Calculated properties

PdAu4Cu3Sn4 (C2/m) (-3.6% uniaxial strain along [001], other dimensions held) was studied in LDA, where its computed band gap equals 0.00 eV. Na2FeO3 (Cmc21) (-0.5% biaxial strain in the (001) plane) was studied in PBE0 (remark: doubtful: the step to a band edge, which was taken from another method's bands, may not hold here), where its computed band gap equals 2.94 eV. Within GGA-PBE, a 2D sheet of Ti4SeS7 is found to have a computed band gap of 0.00 eV. Within HSE, Sn2HfTiO6 (Amm2) is found to have a computed band gap of 2.99 eV. Mg2CdZnO4 (P3m1) (-2% biaxial strain in the (11-20) plane) was studied in HSE06@PBE, where its computed band gap equals 2.41 eV. Within BLYP, Cu3Fe (Fm-3m) is found to have a computed band gap of 0.00 eV. A sheet of MoSTe (-1% uniaxial strain along a shortest lattice vector) was studied in GGA-PBEsol, where its computed band gap equals 1.05 eV. MoSnS2Te2 (P-6m2) (at 1.5 GPa) was studied in TPSS, where its computed band gap equals 0.00 eV. Mg2ZrGeN4 (Cm) was studied in HSE06@PBE, where its computed band gap equals 1.10 eV. Within r²SCAN, InGaTe2 (I222) is found to have a computed band gap of 0.23 eV. Measurements on unstrained PbTe (rock salt, Fm-3m) find a band gap of 0.19 eV (4 K, earlier experiment). Within PBEsol0, PbTe (Fm-3m) (on the lattice of SnTe) is found to have a computed band gap of 1.16 eV. Within optB88-vdW, In3GaN4 (P-43m) is found to have a computed band gap of 0.00 eV. InBiOF5 (C2/m) was studied in GGA-PBE, where its computed band gap equals 0.00 eV. WMoS3Se (P3m1) (-0.5% biaxial strain in the (0001) plane) was studied in PBE+D3(BJ), where its computed band gap equals 0.77 eV. InAl2As3 (P3m1) (on the lattice of InAl2P3) was studied in HSE06@PBE, where its computed band gap equals 1.52 eV. Ru5Si3 (Pbam) was studied in rSCAN, where its computed band gap equals 0.00 eV. NaGaSe2 (I-42d) was studied in HSEsol, where its computed band gap equals 2.70 eV. WGeSi (Amm2) (+1% uniaxial strain along [010]) was studied in r²SCAN, where its computed band gap equals 0.00 eV. Al5GaN6 (P3m1) was studied in GGA-PBEsol, where its computed band gap equals 3.42 eV. AuAlTi2O6 (Pmm2) (at 5 GPa) was studied in GGA-PBE, where its computed band gap equals 1.01 eV. Measurements on unstrained In2O3 (cubic bixbyite, Ia-3) find a band gap of 2.9 eV (indirect). Within vdW-DF-cx, In2O3 (diindium trioxide) (Pbcn) (-1% biaxial strain in the (100) plane) is found to have a computed band gap of 0.69 eV. Cd3S2Se (P3m1) (+1% uniaxial strain along [0001]) was studied in HSE06@PBE, where its computed band gap equals 1.43 eV. Experiment gives unstrained S (Fddd) a band gap of 2.6 eV (300 K). S (elemental sulfur) (P3221) (-3% uniaxial strain along [1-100]) was studied in GW (G₀W₀@PBE), where its computed band gap equals 2.78 eV. Within PBE0@PBE, Ga3Se2S (Cm) is found to have a computed band gap of 2.48 eV. Co2AgCu (P2/m) (+2.25% biaxial strain in the (001) plane, other dimensions held) was studied in GGA-PBEsol, where its computed band gap equals 0.00 eV. PbSrZrSnO6 (P4/mmm) (at 7.5 GPa) was studied in GGA-PBE, where its computed band gap equals 2.59 eV. Within r²SCAN, BaMgTi2O6 (R3m) is found to have a computed band gap of 3.00 eV. In experiments on unstrained SrTiO3 (perovskite, Pm-3m), the band gap is 3.25 eV (ellipsometry). Within GW (G₀W₀@PBE), cubic strontium titanium trioxide (+1.5% uniaxial strain along [001], other dimensions held) is found to have a computed band gap of 3.11 eV. gamma-lithium orthoarsenate (Pnma) was studied in GGA-PBEsol, where its computed band gap equals 4.11 eV. Within GGA-PBEsol, MgSO4 (Cmcm) is found to have a computed band gap of 5.63 eV. Within PBE0@PBE, Cs2SnBrClI4 (I4mm) is found to have a computed band gap of 1.98 eV. In the lab, unstrained CaSe (NaCl type, Fm-3m) shows a band gap of 3.85 eV (single crystal, 2 K, indirect, X conduction band to Γ valence band). rock-salt CaSe (Fm-3m) (+2.25% shear strain between [001] and [110]) was studied in GGA-PBEsol, where its computed band gap equals 1.81 eV.